Calculated properties

IrCo7 (space group P4/mmm, No. 123) was studied in vdW-DF-C09, where its density of states within about 0.2 eV of the Fermi level equals 1.337 states/eV per atom, its spin polarisation near the Fermi level equals -63.84 % and its largest spin moment on one atom equals 1.764 μB.
Within r2SCAN, TaRhAl5 (space group P4/mmm) is found to have a density of states within about 0.2 eV of the Fermi level of 0.419 states/eV per atom, a shear modulus (Hill average) of 73.17 GPa, a Young's modulus (Hill average) of 187.0 GPa, an elastic constant C11 of 241.6 GPa, an elastic constant C12 of 68.79 GPa and an elastic constant C13 of 97.23 GPa.
zinc-blende MnTe was studied in PBEsol, where its density of states within about 0.2 eV of the Fermi level equals 0.616 states/eV per atom, its mean Fermi velocity equals 2.023 10⁵ m/s, its spin polarisation near the Fermi level equals -57.47 %, its largest spin moment on one atom equals 4.257 μB, its magnetocrystalline anisotropy (positive for an easy axis) equals 0.000 meV/atom and its magnetocrystalline anisotropy per volume (positive for an easy axis) equals 0.000 MJ/m³. In experiments on MnTe (P63/mmc), the ordered moment is 4.35 μB (single crystal, for Mn, single-crystal neutron diffraction at 90 K).
UPSe (space group P4/nmm, No. 129) (ε_[001] = +0.8%, uniaxial) was studied in rMS-RPBEl, where its density of states within about 0.2 eV of the Fermi level equals 1.820 states/eV per atom, its spin polarisation near the Fermi level equals 84.05 % and its largest spin moment on one atom equals 2.099 μB. In experiments on unstrained UPSe (ZrSiS type, P4/nmm), the ordered moment is 1.4 μB (for U).
Within r2SCAN, LiPdPt2Sc4 (space group R-3m, No. 166) (fixed Sc4Pt2PdCu cell) is found to have a density of states within about 0.2 eV of the Fermi level of 0.704 states/eV per atom.
Within PBEsol+SOC, AgMg2CaSi (space group I4mm, No. 107) (fixed BaMg2AgSi cell) is found to have a density of states within about 0.2 eV of the Fermi level of 0.427 states/eV per atom.
Within PBEsol, Ni2Mn3CoFe2 (space group R3m, No. 160) (fixed Fe2CoPd3Ni2 cell) (remark: doubtful) is found to have a density of states within about 0.2 eV of the Fermi level of 1.407 states/eV per atom, a spin polarisation near the Fermi level of -36.29 % and a largest spin moment on one atom of 2.875 μB.
CuPdCo4 (space group P-6, No. 174) was studied in optB88-vdW, where its density of states within about 0.2 eV of the Fermi level equals 0.956 states/eV per atom, its spin polarisation near the Fermi level equals -71.66 % and its largest spin moment on one atom equals 1.678 μB.
Within r2SCAN, NbPt2 (space group Fd-3m) (on the lattice of NbNi2) is found to have a density of states within about 0.2 eV of the Fermi level of 0.768 states/eV per atom, a shear modulus (Hill average) of 311.2 GPa, a Young's modulus (Hill average) of 825.9 GPa, an elastic constant C11 of 1098 GPa, an elastic constant C12 of 644.1 GPa and an elastic constant C44 of 384.1 GPa.
Within optB86b-vdW, Co2B (space group I4/mcm, No. 140) (ε_[110] = +1%, uniaxial) is found to have a density of states within about 0.2 eV of the Fermi level of 1.081 states/eV per atom, a spin polarisation near the Fermi level of -49.17 % and a largest spin moment on one atom of 0.893 μB. As measured, unstrained Co2B (I4/mcm) has an ordered moment of 0.764 μB (for Co, saturation magnetization).
Within OFR2, CaSb2RuO6 (space group R3, No. 146) (ε = -4.5% along [0001], all other strain components zero) is found to have a density of states within about 0.2 eV of the Fermi level of 0.404 states/eV per atom, a spin polarisation near the Fermi level of -93.04 % and a largest spin moment on one atom of 1.274 μB.
Cu4KS3 (space group P4/mmm, No. 123) (+2% biaxial strain parallel to (001)) was studied in MS-PBEl, where its density of states within about 0.2 eV of the Fermi level equals 0.508 states/eV per atom.
Within r2SCAN+SOC, AlCo2Ge (space group Fm-3m, No. 225) is found to have a density of states within about 0.2 eV of the Fermi level of 0.267 states/eV per atom, a largest spin moment on one atom of 0.761 μB and a largest orbital moment on one atom, in size of 0.019 μB.
Sn3Pb (space group I-42d) was studied in r2SCAN (remark: doubtful: the k-mesh, or the interpolation on it, may be too coarse), where its density of states within about 0.2 eV of the Fermi level equals 0.498 states/eV per atom.
Within HSE06, B1 NbC is found to have a density of states within about 0.2 eV of the Fermi level of 0.285 states/eV per atom and a mean Fermi velocity of 10.40 10⁵ m/s.
A 2D sheet of MoNb2S6 was studied in PBEsol, where its density of states within about 0.2 eV of the Fermi level equals 0.664 states/eV per atom.
Nb2NiSb (space group P21/m) (on the lattice of Nb2NiAs) was studied in LDA, where its density of states within about 0.2 eV of the Fermi level equals 0.632 states/eV per atom.
Within MS2, Sc2AsBi (space group P4/mmm, No. 123) is found to have a density of states within about 0.2 eV of the Fermi level of 0.129 states/eV per atom.
Within WC, Mo6RuNb (space group P4/mmm, No. 123) is found to have a density of states within about 0.2 eV of the Fermi level of 0.898 states/eV per atom.
Y3SiN (space group Cmcm, No. 63) (+1% (001) biaxial strain, out-of-plane dimension fixed) was studied in PBEsol, where its density of states within about 0.2 eV of the Fermi level equals 0.914 states/eV per atom, its energy relative to the unstrained cell equals 2.202 meV/atom and its mean in-plane stress, positive in tension equals 1.945 GPa.
Within LDA, Pb7SnIr2 (space group Cm, No. 8) (+1.5% biaxial strain parallel to (001)) is found to have a density of states within about 0.2 eV of the Fermi level of 0.478 states/eV per atom.
Within PBEsol, Sn2AuNi3Sb (space group Cm, No. 8) (+1% biaxial strain parallel to (001)) is found to have a density of states within about 0.2 eV of the Fermi level of 0.473 states/eV per atom, an energy relative to the unstrained cell of 1.677 meV/atom and a mean in-plane stress, positive in tension of 1.614 GPa.
Within PBEsol, Pt4Cu3Co (space group P4/mmm, No. 123) (fixed CoCu3Al4 cell) is found to have a density of states within about 0.2 eV of the Fermi level of 0.888 states/eV per atom, a spin polarisation near the Fermi level of -36.83 % and a largest spin moment on one atom of 1.962 μB.
Within HSE06, PdPtHf4 (space group P4/mmm, No. 123) is found to have a density of states within about 0.2 eV of the Fermi level of 0.439 states/eV per atom.
Within r2SCAN, Zr3C2N (space group Immm, No. 71) is found to have a density of states within about 0.2 eV of the Fermi level of 0.194 states/eV per atom.
HfTi4SiN2 (space group P-6m2, No. 187) was studied in r2SCAN, where its density of states within about 0.2 eV of the Fermi level equals 0.608 states/eV per atom.
AlCoTi (space group P-62m, No. 189) was studied in rMS-RPBEl, where its density of states within about 0.2 eV of the Fermi level equals 0.465 states/eV per atom, its spin polarisation near the Fermi level equals 16.57 % and its largest spin moment on one atom equals 0.435 μB.
Within vdW-DF-C09, Pt4WMo (space group C2/m, No. 12) (+1.6% (100) biaxial strain, out-of-plane dimension fixed) is found to have a density of states within about 0.2 eV of the Fermi level of 0.605 states/eV per atom.
CsCl-type AlPt was studied in r2SCAN, where its density of states within about 0.2 eV of the Fermi level equals 0.317 states/eV per atom and its mean Fermi velocity equals 9.935 10⁵ m/s.
Within WC, AlCu3Co (space group I4mm, No. 107) is found to have a density of states within about 0.2 eV of the Fermi level of 0.753 states/eV per atom, a spin polarisation near the Fermi level of -55.37 % and a largest spin moment on one atom of 1.289 μB.
Within vdW-DF-C09, WTi3HfC5 (space group R3m, No. 160) is found to have a density of states within about 0.2 eV of the Fermi level of 0.253 states/eV per atom.
Within LDA, Ir3Ta (space group I4/mmm, No. 139) is found to have a density of states within about 0.2 eV of the Fermi level of 0.551 states/eV per atom.